1. InAl4N5 (space group Imm2): DD-r²SCANH calculated widest gap near the Fermi level 4.205 eV, calculated gap between filled and empty levels 4.205 eV; vs experimental value: Al0.8In0.2N (alloy, P63mc): band gap 4.24 eV (film, along c, 300 K, spectroscopic ellipsometry)
2. Rh3CoGa4 (space group P4/mmm), (110) surface, 8.4 Å film: HSE06 net magnetic moment 0.15 μB/atom
3. In5Te6 (space group C2/m, monoclinic), neutral C at an interstitial site, 33-atom simulation cell: TASK density of states within about 0.4 eV of the Fermi level 0.231 states/eV per atom
4. TaFeB4 (space group P6/mmm), (11-20) surface, 9.3 Å film: GGA-PBEsol work function 4.91 eV
5. Tl2CdGeSe4 (space group I-42m, tetragonal), neutral antisite Ge on the Se sublattice, 32-atom simulation cell: HSE06 calculated gap between filled and empty levels 0.424 eV
6. Cu2CdSiS4 (space group I-42m, tetragonal), (100) face, 13.5-Å-thick slab: r²SCAN+SOC electron affinity 5.08 eV
7. LaAu2, (110) thin film, thickness ≈ 8 Å, Cu substituted for the outermost Au: r²SCAN density of states within about 0.2 eV of the Fermi level 0.773 states/eV per atom
8. Sb4Te3 (space group R-3m, rhombohedral), Mn dopant on a Sb site (site 4 of 4), Mn doping level: 3.12%: HSE06 (remark: doubtful: the moment doesn't fit the electron count, so bands are partly filled on this k-mesh) calculated gap between filled and empty levels 0.000 eV, net spin moment of the cell 4.518 μB, largest spin moment on one atom 4.472 μB
9. Mo2RhCo (space group Pmmm, orthorhombic): GAM density of states within about 0.4 eV of the Fermi level 0.859 states/eV per atom
10. YCu3Al2 (space group Cmcm, orthorhombic): HSE06 density of states within about 0.4 eV of the Fermi level 0.324 states/eV per atom
11. Ni5Si (space group Pmmn): HSE06 net magnetic moment 0.48 μB/atom
12. Ni8SnAs2 (space group P-1, triclinic), (001) face, 12.0-Å-thick slab: HSE06 (remark: doubtful: it includes the strain energy of another functional's geometry) surface energy 1.68 J/m2
13. Pt2AuSn4, (0001) thin film, film thickness ~9 Å, plane indexed on the ordered lattice, Ge replacing the outermost Sn atoms: WC calculated band gap 0.00 eV
14. Ba2Pd6BAs (space group R-3m), P substituting for B, 1 in 4: r²SCAN density of states within about 0.4 eV of the Fermi level 0.485 states/eV per atom
15. FeZrAs2 (space group P4/nmm), neutral As interstitial, 32-atom cell, from the pure elements: LDA (remark: doubtful: it includes the strain energy of another functional's geometry) formation energy 3.48 eV
16. PdAl2 (space group Pnma, orthorhombic), Ga dopant on an Al site (10-fold site), 1/16 substitution: r²SCAN substitution energy 0.30 eV
17. SnSSe (space group P63mc), In substituting for Sn, 1 in 8: rVV10 (remark: doubtful: it relaxed to a cell whose proportions differ from the given one's by over 8%) substitution energy 0.37 eV
18. SrLa2P (space group R3m, rhombohedral), (11-20) face, 6.1-Å-thick slab: MACE-MPA-0 (machine-learned potential) surface energy 0.63 J/m2
19. MoF5 (space group C2/c, monoclinic): HSE06 calculated widest gap near the Fermi level 2.998 eV, calculated gap between filled and empty levels 1.877 eV, largest spin moment on one atom 0.589 μB
20. In3GaN4 (space group I-42m, tetragonal): GFN1-xTB (tight binding) volume 16.1 Å³/atom
21. Co2PtNi (space group I4/mmm, tetragonal): HSE12s density of states within about 0.2 eV of the Fermi level 0.408 states/eV per atom, spin polarisation near the Fermi level -55.45 %, largest spin moment on one atom 2.430 μB
22. MgPd2Au5 (space group Pbam, orthorhombic), neutral antisite Mg on the Pd sublattice, 32 atoms per supercell, pure elements as reference: GGA-PBEsol formation energy -0.75 eV
23. CsNaTe (space group P4/nmm), (100) surface, 7.9 Å film: r²SCAN ionization energy 3.93 eV
24. MnFe5Ni6 (space group P4/mmm): rev-vdW-DF2 density of states within about 0.4 eV of the Fermi level 0.983 states/eV per atom, spin polarisation near the Fermi level -5.99 %, largest spin moment on one atom 2.477 μB
25. V6Cr5Al (space group Immm), Fe substituting for V (next to 2 Al, 6 Cr and 6 V), 16.7% Fe: r²SCAN lattice constant a 4.042 Å, lattice constant b 5.833 Å, lattice constant c 12.37 Å, mean distance from the doped site to its 14 nearest neighbours 2.663 Å, change in volume per atom -2.416 %
26. Pd2AgSb (space group Fm-3m, cubic), (110) face, 9.1-Å-thick slab: r²SCAN mean distance to the nearest neighbour 2.736 Å, distance between the film's outermost nuclei 7.240 Å, shortest distance between two atoms 2.696 Å
27. LiNbSO (space group C2/m, monoclinic): r²SCAN density 4.659 g/cm³, mean distance to the nearest neighbour 2.189 Å, lattice constant a 25.15 Å, lattice constant b 3.124 Å, lattice constant c 5.392 Å, β of the conventional cell 95.34 °
28. Mo3ReS4Se4 (space group Imm2, orthorhombic): r²SCAN+rVV10 density of states within about 0.4 eV of the Fermi level 0.228 states/eV per atom
29. Ba2Ga3Al4Ge (space group P-4m2), neutral Ga vacancy (4-fold site), 40-atom cell, from the pure elements: r²SCAN formation energy 1.14 eV
30. InSnI3 (space group C2/m, monoclinic): r²SCAN calculated smallest direct gap 1.666 eV
31. Zr2MoSi6 (space group C222, orthorhombic), (001) face, 6.7-Å-thick slab: HSE06 calculated band gap 0.00 eV
32. Zr2Al2Si2C5 (space group R-3m), Ga substituting for Al, 12.5% Ga: LDA (remark: doubtful: differences from other cells or methods may come from unequal k-meshes, smearings or other settings) density of states within about 0.4 eV of the Fermi level 0.133 states/eV per atom